[GFN1-xTB (tight binding)] SiGe (R3, No. 146): isotropic shear modulus μ (Hill approximation) = 38.51 GPa, Young's modulus (Voigt–Reuss–Hill average) = 98.95 GPa, single-crystal elastic constant C11 = 134.6 GPa, single-crystal elastic constant C12 = 52.94 GPa, single-crystal elastic constant C13 = 40.63 GPa
[PET-OMAD-S (machine-learned potential)] PdAgCuIn (P3m1, No. 156): isotropic shear modulus μ (Hill approximation) = 30.92 GPa, Young's modulus (Voigt–Reuss–Hill average) = 85.14 GPa, single-crystal elastic constant C11 = 135.3 GPa, single-crystal elastic constant C12 = 93.81 GPa, single-crystal elastic constant C13 = 100.5 GPa, single-crystal elastic constant C33 = 196.0 GPa
[MACE-MPA-0 (machine-learned potential)] Mo3Fe3Al2 (R-3m, No. 166): isotropic shear modulus μ (Hill approximation) = 46.03 GPa, Young's modulus (Voigt–Reuss–Hill average) = 127.5 GPa, single-crystal elastic constant C11 = 254.6 GPa, single-crystal elastic constant C12 = 144.9 GPa, single-crystal elastic constant C13 = 133.2 GPa, single-crystal elastic constant C33 = 330.0 GPa
[PET-OMat-S (machine-learned potential)] fluorite-type Al2Pt (Fm-3m): isotropic shear modulus μ (Hill approximation) = 20.40 GPa, Young's modulus (Voigt–Reuss–Hill average) = 58.20 GPa, single-crystal elastic constant C11 = 151.2 GPa, single-crystal elastic constant C12 = 122.5 GPa, single-crystal elastic constant C44 = 25.77 GPa, Poisson's ratio ν_H in the Hill approximation = 0.426
[SevenNet-l3i5 (machine-learned potential)] rock salt indium(III) antimonide: isotropic shear modulus μ (Hill approximation) = 14.37 GPa, Young's modulus (Voigt–Reuss–Hill average) = 39.28 GPa, single-crystal elastic constant C11 = 93.04 GPa, single-crystal elastic constant C12 = 26.91 GPa, single-crystal elastic constant C44 = 7.59 GPa [expt.: InSb (F-43m): shear modulus = 22.1 GPa (isotropic average of measured elastic constants); InSb (zincblende, F-43m): Young's modulus = 61.9 GPa (isotropic polycrystal average)]
[LDA] AsSbSeTe2 (R3m, No. 160): isotropic shear modulus μ (Hill approximation) = 26.89 GPa, Young's modulus (Voigt–Reuss–Hill average) = 66.50 GPa, single-crystal elastic constant C11 = 101.4 GPa, single-crystal elastic constant C12 = 24.13 GPa, single-crystal elastic constant C13 = 26.71 GPa
[GGA-PBEsol] wurtzite magnesium selenide (P63mc, No. 186): isotropic shear modulus μ (Hill approximation) = 14.43 GPa, Young's modulus (Voigt–Reuss–Hill average) = 39.35 GPa, single-crystal elastic constant C11 = 69.12 GPa, single-crystal elastic constant C12 = 41.16 GPa, single-crystal elastic constant C13 = 35.81 GPa
[PET-OMat-S (machine-learned potential)] GaAlNP (P3m1): isotropic shear modulus μ (Hill approximation) = 52.72 GPa, Young's modulus (Voigt–Reuss–Hill average) = 134.2 GPa, single-crystal elastic constant C11 = 163.8 GPa, single-crystal elastic constant C12 = 54.73 GPa, single-crystal elastic constant C13 = 56.04 GPa, single-crystal elastic constant C33 = 238.8 GPa
[MACE-MPA-0+D3(BJ) (machine-learned potential)] Hg4MgTe5 (Imm2, No. 44): isotropic shear modulus μ (Hill approximation) = 12.94 GPa, Young's modulus (Voigt–Reuss–Hill average) = 34.96 GPa, Poisson's ratio ν_H in the Hill approximation = 0.351, isotropic aggregate V_P = 2.844 km s⁻¹, transverse acoustic velocity v_T in polycrystalline form = 1.363 km s⁻¹, elastic Debye temperature θ_D = 139.6 K
[MACE-MPA-0 (machine-learned potential)] SnSiO4 (P21): isotropic shear modulus μ (Hill approximation) = 29.38 GPa, Young's modulus (Voigt–Reuss–Hill average) = 67.24 GPa, Poisson's ratio ν_H in the Hill approximation = 0.144, isotropic aggregate V_P = 4.366 km s⁻¹, transverse acoustic velocity v_T in polycrystalline form = 2.814 km s⁻¹, elastic Debye temperature θ_D = 367.1 K
[GGA-PBE] Sr2ZrPbO6 (P4/mmm, No. 123), in the unit cell of Ba2ZrPbO6: isotropic shear modulus μ (Hill approximation) = 65.29 GPa, Young's modulus (Voigt–Reuss–Hill average) = 163.4 GPa, single-crystal elastic constant C11 = 194.1 GPa, single-crystal elastic constant C12 = 79.15 GPa, single-crystal elastic constant C13 = 55.23 GPa
[PET-MAD-S 1.6 (machine-learned potential)] YSn3 (Pm-3m): isotropic shear modulus μ (Hill approximation) = 9.87 GPa, Young's modulus (Voigt–Reuss–Hill average) = 27.95 GPa, single-crystal elastic constant C11 = 59.83 GPa, single-crystal elastic constant C12 = 53.80 GPa, single-crystal elastic constant C44 = 20.59 GPa, Poisson's ratio ν_H in the Hill approximation = 0.416
[SevenNet-l3i5 (machine-learned potential)] In2Ga3Sb5 (R3m, No. 160): isotropic shear modulus μ (Hill approximation) = 14.97 GPa, Young's modulus (Voigt–Reuss–Hill average) = 38.47 GPa, single-crystal elastic constant C11 = 53.44 GPa, single-crystal elastic constant C12 = 20.61 GPa, single-crystal elastic constant C13 = 17.08 GPa, single-crystal elastic constant C33 = 51.70 GPa
[PET-OMat-S (machine-learned potential)] Ti2Fe3Ga (P63/mmc): isotropic shear modulus μ (Hill approximation) = 68.72 GPa, Young's modulus (Voigt–Reuss–Hill average) = 180.5 GPa, single-crystal elastic constant C11 = 285.7 GPa, single-crystal elastic constant C12 = 89.45 GPa, single-crystal elastic constant C13 = 104.3 GPa, single-crystal elastic constant C33 = 281.7 GPa
[PET-OMAD-S (machine-learned potential)] In6AlN7 (I-4m2, No. 119): isotropic shear modulus μ (Hill approximation) = 55.26 GPa, Young's modulus (Voigt–Reuss–Hill average) = 146.4 GPa, single-crystal elastic constant C11 = 231.1 GPa, single-crystal elastic constant C12 = 67.71 GPa, single-crystal elastic constant C13 = 118.4 GPa, single-crystal elastic constant C33 = 178.9 GPa
[SevenNet-l3i5 (machine-learned potential)] CuFe5Se6 (P-3m1, No. 164): isotropic shear modulus μ (Hill approximation) = 17.49 GPa, Young's modulus (Voigt–Reuss–Hill average) = 49.29 GPa, single-crystal elastic constant C11 = 131.2 GPa, single-crystal elastic constant C12 = 83.53 GPa, single-crystal elastic constant C13 = 61.98 GPa, single-crystal elastic constant C33 = 137.6 GPa
[optB88-vdW] PZO (PbZrO3) (Pm-3m, No. 221), in the unit cell of PbTiO3: isotropic shear modulus μ (Hill approximation) = 117.0 GPa, Young's modulus (Voigt–Reuss–Hill average) = 312.4 GPa, single-crystal elastic constant C11 = 608.4 GPa, single-crystal elastic constant C12 = 168.5 GPa, single-crystal elastic constant C44 = 74.56 GPa
[MACE-MPA-0 (machine-learned potential)] Fe2Co2Ni (I4mm, No. 107): isotropic shear modulus μ (Hill approximation) = 53.82 GPa, Young's modulus (Voigt–Reuss–Hill average) = 147.2 GPa, single-crystal elastic constant C11 = 201.4 GPa, single-crystal elastic constant C12 = 190.2 GPa, single-crystal elastic constant C13 = 167.7 GPa, single-crystal elastic constant C33 = 219.9 GPa
[GFN1-xTB (tight binding)] Ga5PAs4 (R3m): isotropic shear modulus μ (Hill approximation) = 31.30 GPa, Young's modulus (Voigt–Reuss–Hill average) = 79.75 GPa, single-crystal elastic constant C11 = 105.5 GPa, single-crystal elastic constant C12 = 38.48 GPa, single-crystal elastic constant C13 = 32.23 GPa, single-crystal elastic constant C33 = 112.2 GPa
[MACE-MPA-0 (machine-learned potential)] Pb2ZrTaO6 (P4/mmm, No. 123): isotropic shear modulus μ (Hill approximation) = 56.75 GPa, Young's modulus (Voigt–Reuss–Hill average) = 151.5 GPa, single-crystal elastic constant C11 = 222.2 GPa, single-crystal elastic constant C12 = 130.9 GPa, single-crystal elastic constant C13 = 101.7 GPa, single-crystal elastic constant C33 = 260.7 GPa
[SevenNet-l3i5 (machine-learned potential)] Cu2ClBr (P3m1, No. 156): isotropic shear modulus μ (Hill approximation) = 9.94 GPa, Young's modulus (Voigt–Reuss–Hill average) = 27.85 GPa, single-crystal elastic constant C11 = 59.54 GPa, single-crystal elastic constant C12 = 42.19 GPa, single-crystal elastic constant C13 = 37.34 GPa, single-crystal elastic constant C33 = 71.10 GPa
[PET-OMat-S (machine-learned potential)] magnesium silicon nitride (MgSiN2) (P3m1, No. 156): isotropic shear modulus μ (Hill approximation) = 84.35 GPa, Young's modulus (Voigt–Reuss–Hill average) = 212.0 GPa, single-crystal elastic constant C11 = 276.2 GPa, single-crystal elastic constant C12 = 97.17 GPa, single-crystal elastic constant C13 = 61.19 GPa, single-crystal elastic constant C33 = 314.2 GPa [expt.: MgSiN2 (Pna21): shear modulus = 113 GPa (powder), Young's modulus = 281 GPa (powder)]
[SevenNet-l3i5 (machine-learned potential)] InGaN2 (P3m1, No. 156): isotropic shear modulus μ (Hill approximation) = 63.99 GPa, Young's modulus (Voigt–Reuss–Hill average) = 166.7 GPa, single-crystal elastic constant C11 = 228.3 GPa, single-crystal elastic constant C12 = 105.4 GPa, single-crystal elastic constant C13 = 81.67 GPa, single-crystal elastic constant C33 = 273.5 GPa
[CHGNet 0.3.0 (machine-learned potential)] La2FeAlO6 (P4/mmm, No. 123): isotropic shear modulus μ (Hill approximation) = 77.84 GPa, Young's modulus (Voigt–Reuss–Hill average) = 201.6 GPa, single-crystal elastic constant C11 = 272.6 GPa, single-crystal elastic constant C12 = 103.0 GPa, single-crystal elastic constant C13 = 114.2 GPa, single-crystal elastic constant C33 = 269.2 GPa